Computed values

HfSnS2Se2 (space group Cm) / optB88-vdW (remark: doubtful: it includes the strain energy of another functional's geometry) / formation energy -0.95 eV/atom
LaAg3Al2 (space group P6/mmm) / RPA@r2SCAN / formation energy -0.24 eV/atom
ordered ZrSe0.75S0.25 (space group C2) / PBEsol / formation energy -1.54 eV/atom
Cs3RhF6 (space group R-3) / GAM / formation energy -2.39 eV/atom
BaCdAu2As2 (space group P-3m1) / PBEsol / formation energy -0.46 eV/atom
CdCuTiSe4 (space group I-4) / PET-MAD-S 1.6 (machine-learned potential) / formation energy -0.65 eV/atom
MnTcF6 (space group Fm-3m), spins ferromagnetic / WC (remark: doubtful: it includes the strain energy of another functional's geometry) / formation energy -2.28 eV/atom
PtNb2S6 (space group P1) / r2SCAN+D3(BJ) / formation energy -0.94 eV/atom
Ag3Sn2Sb (space group P4/mmm) / rSCAN (remark: doubtful: it includes the strain energy of another functional's geometry) / formation energy 0.18 eV/atom
Cu2PbS3 (space group Cc) / WC (remark: doubtful: it includes the strain energy of another functional's geometry) / formation energy -0.24 eV/atom
Ta3ReS8 (space group P-6m2) / LDA (remark: doubtful: it includes the strain energy of another functional's geometry) / formation energy -1.04 eV/atom
Gd2CN2O2 (space group P-3m1) / SevenNet-l3i5 (machine-learned potential) / formation energy -2.17 eV/atom
PbFCl-type NdSF / PBEsol / formation energy -3.01 eV/atom
Ta4CdC2As (space group P-6m2) / r2SCAN+rVV10 (remark: doubtful: it includes the strain energy of another functional's geometry) / formation energy -0.53 eV/atom
SrZn2YTe4 (space group P2/m) / HSE06 / formation energy -0.96 eV/atom
Li3BiTe4 (space group I4/mmm) / LDA (remark: doubtful: it includes the strain energy of another functional's geometry) / formation energy -0.48 eV/atom
TaTiSe4 (space group P2/m) / r2SCAN+D3(BJ) / formation energy -1.12 eV/atom
K2AuCuTe2 (space group C2/m) / LDA / formation energy -0.45 eV/atom
C2H8ClNOSn (space group P-1) / r2SCAN+D3(BJ) / formation energy -0.22 eV/atom
Lu3ScO6 (space group R-3) / r2SCAN / formation energy -3.89 eV/atom
Ti3MoRu2 (space group P4/mmm) / HSE06 (remark: doubtful: it includes the strain energy of another functional's geometry) / formation energy -0.67 eV/atom
MoNi3Ag4 (space group R3m) / N12 (remark: doubtful: it includes the strain energy of another functional's geometry) / formation energy 0.29 eV/atom
KBaBi (space group P-62m) / N12 / formation energy -0.51 eV/atom
K2NiF4-type strontium orthotitanate / LDA (remark: doubtful: it includes the strain energy of another functional's geometry) / formation energy -3.42 eV/atom; vs observed: formation enthalpy = -3.387 eV/atom (298 K, Kubaschewski's thermochemical tables)
In2GaSbAs4 (space group I-42m) / LDA (remark: doubtful: it includes the strain energy of another functional's geometry) / formation energy -0.02 eV/atom
Zr3Ti3Sn2Ga (space group P-62m) / r2SCAN / formation energy -0.55 eV/atom
NbNi3 (space group P21/m) / OFR2 (remark: doubtful: it includes the strain energy of another functional's geometry) / formation energy -0.31 eV/atom; vs observed: NbNi3 (Pmmn): formation enthalpy = -127.2 kJ/mol (powder, calorimetry)
K2NaP (space group P63/mmc) / BLYP+D3(BJ) / formation energy -0.59 eV/atom
Au2GaBSe4 (space group Ama2) / PBEsol / formation energy -0.07 eV/atom
In2PbCl2Br2 (space group C2/m) / rVV10 / formation energy -1.09 eV/atom
La2S2Te (space group Immm) / r2SCAN / formation energy -2.29 eV/atom
In4N2PAs (space group Cm) / PBEsol / formation energy 0.09 eV/atom